crystal; space group; method; remark; magnetic moment [μ_B/atom]; observed
MgMnCl4; P2/c; r²SCAN+U+rVV10; -; 0.0; -
L12 Fe3Ga; -; DFT (PBE); -; 1.7; -
intermetallic ZrCu2Be3; #191; r2SCAN meta-GGA; -; 0.0; -
LiBa4W2N7 (lithium barium tungsten nitride); #13; r²SCAN+rVV10; -; 0.0; -
Na2NiFeF7 (sodium nickel iron fluoride); #74; r²SCAN+U; -; 0.3; saturation moment per atom = 0.209 μB (weberite type, single crystal)
Re3SiAs6; #42; r²SCAN+rVV10; -; 0.0; -
intermetallic LiZr5Ga3; #167; r2SCAN meta-GGA; -; 0.0; -
RbNaCdTe2 (rubidium sodium cadmium telluride); #156; HSEsol; -; 0.0; -
RbCu2Cl3; Cmcm; r²SCAN+rVV10; -; 0.0; -
Fe3RhN (iron rhodium nitride); #123; r2SCAN meta-GGA; -; 2.2; Fe3RhN (Pm-3m): net moment = 1.66 μB/atom (from the saturation magnetisation)
TlLu2CuS4 (thallium lutetium copper sulfide); #10; r²SCAN+rVV10; -; 0.0; -
K2Ag4Se3 (potassium silver selenide); #12; DFT (PBE); -; 0.0; -
PuNi2Si2 (plutonium nickel silicide); #139; r2SCAN meta-GGA; -; 0.0; -
Cu2MnAl-type Ti2MnAl; -; r2SCAN meta-GGA; -; 0.0; -
Ra3SiO5; #215; r2SCAN meta-GGA; -; 0.0; -
GdSc2UO6 (gadolinium scandium uranium oxide); #26; r²SCAN+U; -; 0.0; -
Rb3GdF6 (rubidium gadolinium fluoride); #14; r²SCAN+rVV10; the magnetic order is undecided; 0.7; -
KBeH3; R3m; r2SCAN meta-GGA; -; 0.0; -
Li11Co6O18 (lithium cobalt oxide); #1; r²SCAN+U; the magnetic order is undecided; 0.1; -
cubic Na3SbSe4; I-43m; r²SCAN+rVV10; -; 0.0; -
Cu2WO4 (copper tungsten oxide); #15; r²SCAN+rVV10; -; 0.0; -
BaCoSi2O6; #67; r²SCAN+U; the magnetic order is undecided; 0.0; -
Ru2B (ruthenium boride); #194; r2SCAN meta-GGA; -; 0.0; -
EuRu2Sb2 (europium ruthenium antimonide); #139; r2SCAN meta-GGA; -; 1.4; -